Computed values

r²SCAN predicts that neutral antisite Zn on the Mg sublattice (site 1 of 2) in Mg5ZnO6 [R32] (48-atom simulation cell) has an average displacement of first-nearest-neighbor atoms away from the defect site of 0.022 angstrom and a maximum host-atom displacement Δr_max of 0.043 angstrom. rVV10 predicts that Zr on the Hf site (site 2 of 4) in Hf4S3Se4Te [P3m1] (dopant: Zr, 6.25%) (remark: doubtful: the k-mesh, or the interpolation on it, may be too coarse) has an average DOS within approximately ±0.4 eV of the Fermi level of 0.184 states/eV per atom. GGA-PBEsol gives Sr2Rh4Sn3Sb [C222] an average DOS within approximately ±0.4 eV of the Fermi level of 0.560 states/eV per atom. r²SCAN+D3(BJ)-ATM predicts that Ta3Nb5 [P4/mmm] has an average DOS within approximately ±0.2 eV of the Fermi level of 1.365 states/eV per atom. r²SCAN predicts that LaCu2As2 [Fmmm] has a volume of 18.7 Å³ per atom. r²SCAN predicts that Cd on the Ni site in SrLaNiO4 [I4mm] (site fraction 1/5) has an average DOS within approximately ±0.4 eV of the Fermi level of 0.102 states/eV per atom, a spin polarisation near the Fermi level of 95.71 %, a total magnetic moment per cell of 3 μ_B and a max. atomic spin moment ms of 0.788 μ_B. r²SCAN predicts that Zr4ZnSb [P4/mcc] has an enthalpy of formation of -0.42 eV/atom. LDA predicts that Cl on the Se site in Ga2SeS [R3m] (site fraction 1/7) (remark: doubtful: it includes the strain energy of another functional's geometry) has an energy of substitution of 0.62 eV. r²SCAN predicts that Au substituting for Cu in Co4Cu [P-6m2] (25% Au) has a cell parameter a of 2.515 angstrom, a c-axis length of 20.57 angstrom, an average bond length at the dopant site (12 nearest neighbors) of 2.667 angstrom and a relative variation of the volume per atom of 3.912 %. GGA-PBEsol gives the (100) surface of Ba2MgF6 [I4/mmm] (4.0 Å film) a surface energy of 0.37 J m⁻². r²SCAN+SOC gives a neutral Mg vacancy (next to 6 Mg and 8 Rh) in Mg2Rh3Si [Cmmm] (36-atom simulation cell) an average DOS within approximately ±0.4 eV of the Fermi level of 0.291 states/eV per atom. GGA-PBEsol predicts that the (311) surface of damiaoite (PtIn2) (3.8 Å slab) has a work function of 3.84 eV. GGA-PBEsol predicts that K2Pb2AsSb(11-20) surface [P3m1] (6.6 Å slab) has a surface energy of 0.33 J m⁻². GGA-PBEsol predicts that K4HgP2(11-20) surface [R-3m] (5.6 Å slab) has a surface energy of 0.25 J m⁻². r²SCAN predicts that LaYGa2(110) surface [P4/mmm] (5.1 Å slab) has a theoretical band gap of 0.00 eV. GGA-PBEsol gives Al on the Sn site (site 2 of 4) in La3Ru2Sn7 [P2/m] (site fraction 1/14) an energy of substitution of 0.46 eV. GGA-PBEsol gives La2AgCu3Al4 [P-4m2] an average DOS within approximately ±0.4 eV of the Fermi level of 0.658 states/eV per atom. HSE06 predicts that YPdAuAg(100) surface [I-4m2] (8.3 Å slab) has an average DOS within approximately ±0.2 eV of the Fermi level of 0.473 states/eV per atom. HSE06 gives the (110) surface of Nb3W2Mo [P4mm] (6.8 Å film) a theoretical band gap of 0.00 eV. GGA-PBEsol predicts that the (10-10) surface of HfNi3Ge2 [P63/mmc] (10.5 Å film) has a work function of 4.76 eV. HSE06 gives Sc2NiAl(110) surface [P4/mmm] (9.1 Å slab) (remark: doubtful: it includes the strain energy of another functional's geometry) a surface energy of 1.43 J m⁻². HSE06 predicts that Ga on the Zn site (4-fold site) in LaZn3In [C2/m] (site fraction 1/18) has an average DOS within approximately ±0.4 eV of the Fermi level of 0.354 states/eV per atom. r²SCAN+D3(BJ) predicts that Sr2CaI6 [C2/m] has a hole effective mass mh* harmonically averaged over directions of 0.808 m₀. r²SCAN+rVV10 gives ZrRhAs [F-43m] a hole effective mass mh* harmonically averaged over directions of 0.336 m₀. sX-LDA gives BaZnOS [Pca21] a theoretical band gap of 2.60 eV. When BaZnOS (Cmcm) is measured, the band gap is 3.9 eV (powder, diffuse reflectance). HSE06 gives Ti on the Sc site (site 2 of 2) in Sc4GaN5 [I4/mmm] (site fraction 1/20) (remark: doubtful: it includes the strain energy of another functional's geometry) an energy of substitution of 0.60 eV. HISS gives a neutral F vacancy (site 3 of 3) in a sheet of Sn2HfF8 (33-atom simulation cell) a theoretical largest Eg near the Fermi energy of 2.799 eV, a theoretical HOMO-LUMO energy gap ΔEHL of 1.948 eV, a total magnetic moment per cell of 1 μ_B and a max. atomic spin moment ms of 0.133 μ_B. revM06 gives a neutral Te vacancy (site 1 of 5) in Hg2Zn4SeTe5 [P3m1] (36-atom simulation cell) a theoretical largest Eg near the Fermi energy of 2.564 eV and a theoretical HOMO-LUMO energy gap ΔEHL of 2.564 eV. r²SCAN gives CaRhSb2 [R3m] a volume of 24.7 Å³ per atom. r²SCAN gives a neutral H interstitial in MoPd4 [I4/m] (30-atom cell, Pd-rich) a defect formation enthalpy ΔHf of 0.13 eV. GGA-PBEsol predicts that VRh3(311) surface [Pm-3m] (6.8 Å slab) has an average DOS within approximately ±0.2 eV of the Fermi level of 1.145 states/eV per atom. HSE06 gives In2AlAs3(10-10) surface [P-3m1] (13.6 Å slab) a theoretical band gap of 0.00 eV.